triclinic CoIn3Al8Sb12 in #1, (001) surface plane by r2SCAN+rVV10 → E_surf 0.77 J m-2
orthorhombic Mn2Pt5Ga in #55 by DFT (r2SCAN) → bulk elastic modulus 206 GPa
B2 LaMg in Pm-3m by r2SCAN+rVV10 → calculated energy gap 0.00 eV; vs lab value: band gap = 0 eV (a metal, no gap)
monoclinic Ni4Ge3Si in #11, (102) surface plane, spin-paired calculation by DFT (r2SCAN) → electron work function 4.98 eV
orthorhombic Dy2FeC4 in #72 by DFT (r2SCAN) → volume 12.8 Å3/atom
tetradymite-type Hf2PTe2 by r2SCAN+rVV10 → density ρ 8.64 g/cm^3, energy above the convex hull of competing phases -7 meV per atom, cohesive energy of the solid 5.56 eV per atom, total DOS at the Fermi energy 0.29 per eV per atom
Y6FeSb2 in P-62m by DFT (r2SCAN) → bulk elastic modulus 61 GPa
orthorhombic Cs2Ag2ZrTe4 in #21 by an optimally tuned hybrid (PBE-based) → short-range HFX fraction αSR (tuned) 30.1 %, Wannier spread Ω of the orbital used for tuning 3.54 Å²
Ba2VO4 in P21/c by hybrid DFT (HSE06) → calculated min. direct gap 2.61 eV
PbBi16Mg7O48 in Fmmm by r2SCANh → ΔEf -1.30 eV per atom
ScTaC in Pmmn, (001) surface by learned potential, on a structure that it relaxed and DFT didn't → F adsorption energy from a machine-learned potential (geometry optimized with that potential, not DFT) -3.14 eV
AlSiPo in R-3m by hybrid DFT (HSE06) → calculated energy gap 1.43 eV
CdBe2Se3 in Fdd2, interstitial H by r2SCAN, against HSE06's band edges → donor level below the CBM 1.92 eV, ionisation energy of the defect's deepest level with respect to the closer band edge 1.42 eV, acceptor ionization energy 1.42 eV, ΔE_form(H_i, q = +1) at the VBM 0.82 eV
tetragonal MnBe3 in #123 by DFT (r2SCAN) → max. atomic moment 1.70 Bohr magnetons, μ0M 0.00 T, Fermi-level spin polarization magnitude 0.00 %, min(E_non-FM) − EFM -15 meV per magnetic atom
cubic CdZn3Se4 in #215 by hybrid DFT (HSE06) → calculated min. direct gap 2.16 eV; vs lab value: CdZn3Se4 (alloy, F-43m): band gap = 2.46 eV (film, 15 K, photoluminescence)
monoclinic Mg2Si2As3P in #5 by DFT (r2SCAN) → r2SCAN-calculated ε_inf 8.46
orthorhombic calcium indate in #62 by a calculation of effective masses (r2SCAN on HSE06's structure, without spin-orbit coupling) → effective electron mass mn* in the direction of lowest mass 0.27 m_e, largest principal value of the conduction-band effective mass tensor 0.31 m_e, electron DOS mass 0.28 m_e, vertical energy gap from the conduction band edge to the next band up 1.98 eV, smallest splitting between the lowest and next conduction bands near the conduction band minimum 1.61 eV, energy of the lowest opposite-spin conduction state above the conduction band minimum 0.00 eV
icosahedral boron arsenide (B6As) by G0W0 from r2SCAN → calculated G₀W₀ quasiparticle band gap 3.57 eV; vs lab value: band gap = 3.37 eV (294 K, photoluminescence)
orthorhombic Na2BeSe2 in #72 by r2SCAN+rVV10 → magnetic moment 0.00 μB/atom
monoclinic Pd4B in #15, (24-1) surface plane by RPBE → electron work function 4.77 eV
rhombohedral HgGa4As4Se in #160, neutral missing selenium atom, selenium chemical potential at its upper limit by r2SCAN+rVV10 → defect formation enthalpy ΔHf 1.47 eV
orthorhombic Mn6Co5Ge in #44, (010) surface plane by DFT (r2SCAN) → E_surf 1.99 J m-2
triclinic (CH7N4)(C3H2O5N5) in #2 by derived from HSE06, and from the study of self-trapping (r2SCAN+rVV10, with the carrier's self-interaction removed), with any spin-orbit correction → calculated bandgap with any SOC correction, minus the depth of the hole polaron level 1.58 eV
rhombohedral tetratin triphosphide in #166, (10-17) surface plane by r2SCAN+rVV10 → electron work function 4.18 eV
rhombohedral Gd5N in #166 by r2SCAN+rVV10 → shear modulus G 21 GPa, elastic modulus (E) 56 GPa
hexagonal GdIrIn in #189 by r2SCAN+rVV10 → volume 21.2 Å3/atom
orthorhombic MnFe3O5 in #63, (130) surface plane, on: anion, u: Fe 4.5 by r2SCAN+U with 4.5 eV on Fe → E_ads(H) on an anion -1.08 eV
orthorhombic Sc3ZrN4 in #65 by DFT (r2SCAN) → volume 11.5 Å3/atom
MgNb2O6 in Pbcn, (110) surface by r2SCAN+rVV10 → E_surf 1.33 J m-2
cubic Pa3Sb4 in #220 by DFT (PBEsol) → ΔE(f → empty bands) in the Hubbard-I limit 1.8 eV
tetragonal AgIn3Sb2Te2 in #115 by hybrid DFT (HSE06) → calculated energy gap 0.41 eV
tetragonal Ir3Si in #140 by DFT (r2SCAN) → shear modulus G 121 GPa, elastic modulus (E) 324 GPa